First-principles data

Sb2S3 [R-3m]
functional: vdW-DF-cx
cell volume per atom: 24 Å³ per atom
experiment: Sb2S3 (Pnma): volume 24.33 Å³/atom (225 K, diffraction)

HgS (mercuric sulfide) [P3121, no. 152]
functional: SevenNet-l3i5 (machine-learned potential)
cell volume per atom: 22 Å³ per atom
experiment: volume 23.55 Å³/atom (diffraction)

indium gallium oxide InGaO3 [Cm, no. 8]
functional: MACE-MPA-0 (machine-learned potential)
cell volume per atom: 12 Å³ per atom
experiment: InGaO3 (P63/mmc): volume 11.42 Å³/atom (diffraction)

cadmium zinc selenide CdZnSe2 [R3m, no. 160], +2% biaxial strain in the (0001) plane
functional: DFT-PBEsol
cell volume per atom: 26 Å³ per atom

VO (vanadium monoxide) [I4/mmm, no. 139], at 2 GPa
functional: MACE-MPA-0 (machine-learned potential)
cell volume per atom: 11 Å³ per atom
experiment: VO (Fm-3m) at ambient pressure: volume 8.57 Å³/atom (diffraction)

Rb2FBr [P4/mbm, no. 127], +0.5% uniaxial strain along [100]
functional: DFT-PBE
cell volume per atom: 32 Å³ per atom

Ge3Si3N8 [C2], +3% biaxial strain in the (100) plane
functional: DFT-PBEsol
cell volume per atom: 11 Å³ per atom

intermetallic Al2Cu [Immm, no. 71]
functional: PBE+D3(BJ)
cell volume per atom: 14 Å³ per atom
experiment: Al2Cu (I4/mcm): volume 14.96 Å³/atom (diffraction)

intermetallic TaWMo [Fmm2, no. 42], +1.5% uniaxial strain along [100]
functional: EAM (force field)
cell volume per atom: 16 Å³ per atom

Co2Ni2GeSi3 [Pm, no. 6], -1.5% biaxial strain in the (001) plane
functional: GFN1-xTB (tight binding)
cell volume per atom: 13 Å³ per atom

SiC (silicon carbide) [Cm, no. 8]
functional: DFT-r2SCAN
cell volume per atom: 11 Å³ per atom
experiment: SiC (R3m): volume 10.33 Å³/atom (diffraction)

Ta3CS2 [Amm2, no. 38]
functional: MACE-MPA-0 (machine-learned potential)
remark: doubtful: it relaxed to a cell whose proportions differ from the given one's by over 8%
cell volume per atom: 15 Å³ per atom

PbSi4C4Sn [P3m1, no. 156]
functional: DFT-PBE
cell volume per atom: 15 Å³ per atom

Si3CGe2 [Cm, no. 8], -1% biaxial strain in the (010) plane
functional: PET-OMat-S (machine-learned potential)
cell volume per atom: 17 Å³ per atom

HgZnSSe [P3m1, no. 156], +0.5% biaxial strain in the (11-20) plane
functional: PET-MAD-S 1.6 (machine-learned potential)
cell volume per atom: 24 Å³ per atom

cesium bismuth tantalum fluoride Cs4BiTaF12 [P-3m1, no. 164]
functional: PW91
cell volume per atom: 22 Å³ per atom

Al3AsSb2 [I-4m2]
functional: SCAN
cell volume per atom: 27 Å³ per atom

Cs2SnPbCl3Br3 [Pm, no. 6], at 4.5 GPa
functional: SevenNet-l3i5+D3(BJ) (machine-learned potential)
cell volume per atom: 31 Å³ per atom

intermetallic Nb2CrCo3 [P63/mmc, no. 194]
functional: DFT-PBEsol
cell volume per atom: 12 Å³ per atom

BiTaO4 (bismuth tantalate) [I41/a, no. 88]
functional: PW91
cell volume per atom: 14 Å³ per atom
experiment: BiTaO4 (Pnna): volume 13.72 Å³/atom (diffraction)

tungsten molybdenum silicide WMo2Si6 [C222, no. 21]
functional: DFT-r2SCAN
cell volume per atom: 13 Å³ per atom

VMoN2 [P63/mmc], -0.8% biaxial strain in the (0001) plane
functional: MACE-MPA-0 (machine-learned potential)
cell volume per atom: 9 Å³ per atom

GaBP2 [R3m], +1% biaxial strain in the (0001) plane
functional: DFT-PBE
cell volume per atom: 16 Å³ per atom

CdO [F-43m]
functional: DFT-r2SCAN
cell volume per atom: 17 Å³ per atom
experiment: CdO (Fm-3m): volume 12.94 Å³/atom (diffraction)